Simulation summary

rhombohedral Sb2Se3 (space group R-3m) | PBE+D3(BJ) | cell parameter a: 4.025 angstrom | length of lattice vector c: 28.01 angstrom [lab value: Sb2Se3 (R-3m): a = 4.02 Å (film, 15 nm, RHEED)]
rock-salt TaC (space group Fm-3m) | DFT-PBEsol | cell parameter a: 4.439 angstrom [lab value: a = 4.456 Å (fcc, 298 K)]
SrRuO₃ (space group #140) | DFT (r2SCAN) | cell parameter a: 5.524 angstrom | length of lattice vector c: 7.987 angstrom
Si7C (space group C2/m) | DFT-PBEsol | cell parameter a: 23.96 angstrom | lattice parameter b: 3.629 angstrom | length of lattice vector c: 6.341 angstrom
zinc-blende InP (space group F-43m), Pb substituting for In, 1 in 27 | DFT-PBEsol | cell parameter a: 5.898 angstrom | average of the 4 shortest interatomic distances from the doping site: 2.664 angstrom | relative change in mean atomic volume: 1.006 %
TiVO₃ (space group #161), tin atom occupying a titanium lattice site (Sn_{Ti}), 1/8 substitution | DFT-PBE | cell parameter a: 5.061 angstrom | length of lattice vector c: 14.22 angstrom | average of the 6 shortest interatomic distances from the doping site: 2.100 angstrom | relative change in mean atomic volume: 1.878 %
ordered Cd₀.₂₅Zn₀.₇₅O (space group #160), aluminum atom occupying a zinc lattice site (Al_{Zn}) (site 2 of 3), 1/12 substitution | DFT-PBE | cell parameter a: 3.322 angstrom | length of lattice vector c: 33.40 angstrom | average of the 4 shortest interatomic distances from the doping site: 1.831 angstrom | relative change in mean atomic volume: -0.522 %
TiVGeSi₃ (space group #5) | DFT-PBEsol | cell parameter a: 4.710 angstrom | lattice parameter b: 8.144 angstrom | length of lattice vector c: 4.839 angstrom | ρ_calc: 5.236 g/cm^3 | nearest-neighbor distance averaged over all atoms: 2.506 angstrom | conventional-cell β: 119.1 °
Hf₃Co₂Ge₃ (space group #63) | DFT-PBEsol | cell parameter a: 3.918 angstrom | lattice parameter b: 9.682 angstrom | length of lattice vector c: 13.19 angstrom | ρ_calc: 11.57 g/cm^3 | nearest-neighbor distance averaged over all atoms: 2.488 angstrom | separation of the closest pair of atoms: 2.304 angstrom
alpha-ZrSi (space group Pnma) | DFT-PBEsol | cell parameter a: 6.942 angstrom | lattice parameter b: 3.774 angstrom | length of lattice vector c: 5.276 angstrom | ρ_calc: 5.734 g/cm^3 | nearest-neighbor distance averaged over all atoms: 2.588 angstrom | separation of the closest pair of atoms: 2.460 angstrom [lab value: a = 6.993, b = 3.784, c = 5.3 Å (powder, Debye-Scherrer XRD, on the paper's own axes), density 5.56 g/cm³ (B27 orthorhombic)]
ordered Ge₁.₅Si₁.₅N₄ (space group #174), sulfur atom occupying a nitrogen lattice site (S_{N}) (next to 3 Ge), 1/16 substitution | DFT-PBEsol | cell parameter a: 7.985 angstrom | length of lattice vector c: 3.026 angstrom | average of the 3 shortest interatomic distances from the doping site: 2.253 angstrom | relative change in mean atomic volume: 4.997 %
MoRe3S4Te4 (space group R3m), Sb substituting for Mo, 1 in 4 | DFT (r2SCAN) | cell parameter a: 7.145 angstrom | length of lattice vector c: 18.37 angstrom | average of the 3 shortest interatomic distances from the doping site: 2.658 angstrom | relative change in mean atomic volume: 3.048 %
In₂AlN₃ (space group #36) | DFT-PBEsol | cell parameter a: 10.19 angstrom | lattice parameter b: 5.864 angstrom | length of lattice vector c: 5.447 angstrom | ρ_calc: 6.095 g/cm^3 | nearest-neighbor distance averaged over all atoms: 1.981 angstrom | separation of the closest pair of atoms: 1.893 angstrom
CoNiSi₄ (space group #166) | DFT (LDA) | cell parameter a: 3.741 angstrom | length of lattice vector c: 18.37 angstrom | ρ_calc: 5.145 g/cm^3 | nearest-neighbor distance averaged over all atoms: 2.273 angstrom | separation of the closest pair of atoms: 2.258 angstrom
TiTaSi4 (space group F222) | DFT (r2SCAN) | cell parameter a: 4.788 angstrom | lattice parameter b: 8.299 angstrom | length of lattice vector c: 8.589 angstrom
Ta₂Mo₂O₁₁ (space group #166) | PBE+D3(BJ) | cell parameter a: 5.672 angstrom | length of lattice vector c: 25.36 angstrom | ρ_calc: 5.145 g/cm^3 | nearest-neighbor distance averaged over all atoms: 1.812 angstrom | average distance d_avg from Mo to the 4 nearest atoms: 1.772 angstrom [lab value: a = 5.625, c = 25.151 Å (296 K, powder X-ray diffraction)]
Pb₃SSe₂ (space group #12) | DFT (r2SCAN) | cell parameter a: 7.497 angstrom | lattice parameter b: 12.97 angstrom | length of lattice vector c: 4.320 angstrom
ordered Si₀.₅Ge₀.₅ (space group #187) | DFT-PBE | cell parameter a: 3.954 angstrom | length of lattice vector c: 6.521 angstrom
CuAlCr₄S₈ (space group #119), cobalt atom occupying a chromium lattice site (Co_{Cr}), 1/8 substitution | DFT-PBE | cell parameter a: 7.012 angstrom | length of lattice vector c: 9.906 angstrom | average of the 6 shortest interatomic distances from the doping site: 2.320 angstrom | relative change in mean atomic volume: -1.554 %
TlIn₃SbBi₃ (space group #38) | DFT-PBE | cell parameter a: 4.967 angstrom | lattice parameter b: 10.01 angstrom | length of lattice vector c: 9.954 angstrom
ordered Ga₀.₂Al₀.₈N (space group #44) | DFT-PBEsol | cell parameter a: 3.113 angstrom | lattice parameter b: 15.56 angstrom | length of lattice vector c: 4.398 angstrom
LaYO₃ (space group #156) | DFT (r2SCAN) | cell parameter a: 3.801 angstrom | length of lattice vector c: 5.990 angstrom
GeSc₂Te₄ (space group #119), tin atom occupying a scandium lattice site (Sn_{Sc}) (site 2 of 2), 1/10 substitution | DFT-PBE (remark: doubtful: the cells may differ in a second way, such as a distortion that only some of them made, so their differences needn't come from the stated change) | cell parameter a: 5.936 angstrom | length of lattice vector c: 11.88 angstrom | relative change in mean atomic volume: 1.634 %
ordered W₀.₅Mo₀.₅S₂, chlorine atom occupying a sulfur lattice site (Cl_{S}) (next to 1 Mo and 2 W) in a sheet, 1/24 substitution | DFT-PBEsol | cell parameter a: 3.150 angstrom | lattice parameter b: 5.454 angstrom | out-of-plane distance between the outermost atoms: 3.209 angstrom | average of the 3 shortest interatomic distances from the doping site: 2.475 angstrom | relative variation of the area per atom: 0.333 %
In3GaN4 (space group R3m) | DFT-PBEsol | cell parameter a: 3.439 angstrom | length of lattice vector c: 33.87 angstrom
AlBN₂ (space group #160) | DFT (r2SCAN) | cell parameter a: 2.853 angstrom | length of lattice vector c: 13.97 angstrom
BiSb₃Se₃Te₃ (space group #8) | r2SCAN+D3(BJ) | cell parameter a: 20.33 angstrom | lattice parameter b: 4.175 angstrom | length of lattice vector c: 7.222 angstrom | ρ_calc: 6.528 g/cm^3 | nearest-neighbor distance averaged over all atoms: 2.891 angstrom | conventional-cell β: 97.69 °
BaMg2Zn2Si3 (space group P-4m2), Hf substituting for Ba, 1 in 4 | DFT-PBEsol | cell parameter a: 4.369 angstrom | length of lattice vector c: 8.158 angstrom | average of the 16 shortest interatomic distances from the doping site: 3.270 angstrom | relative change in mean atomic volume: -3.736 %
MoSiO₄ (space group #65) | DFT-PBEsol | cell parameter a: 6.343 angstrom | lattice parameter b: 6.548 angstrom | length of lattice vector c: 2.686 angstrom | ρ_calc: 5.597 g/cm^3 | nearest-neighbor distance averaged over all atoms: 1.810 angstrom | separation of the closest pair of atoms: 1.765 angstrom
SnSi₃C₂Ge₂ (space group #160) | DFT-PBEsol | cell parameter a: 3.602 angstrom | length of lattice vector c: 35.99 angstrom
Rb₃Cl₂Br (space group #187) | DFT-PBE | cell parameter a: 4.668 angstrom | length of lattice vector c: 12.52 angstrom
WC-type MoP, ε_biaxial = +2%, strain plane (0001) | DFT-PBE | cell parameter a: 3.308 angstrom | length of lattice vector c: 3.156 angstrom [lab value: unstrained MoP (WC type, hexagonal, P-6m2): a = 3.23, c = 3.207 Å]